Calculated properties

BaCoO2 (P3121), transition: Néel by HSE06 fit to orders, Monte Carlo -> T_N from exchange constants fitted to HSE06 energies of spin configurations 167 K [lab value: Néel temperature 335 K (by magnetic susceptibility, on a powder)]
MoO(PO4) (Cc), transition: Néel by HSE06 fit to orders, Monte Carlo -> T_N from exchange constants fitted to HSE06 energies of spin configurations 12 K [lab value: MoO(PO4) (P4/n): Néel temperature 16.2 K (by neutron diffraction, on a single crystal)]
MnTiO3 (Pnma) by HSE06 fit to orders, Monte Carlo -> T_N from exchange constants fitted to HSE06 energies of spin configurations 27 K [lab value: MnTiO3 (ilmenite, R-3): Néel temperature 63 K (single crystal, magnetic susceptibility)]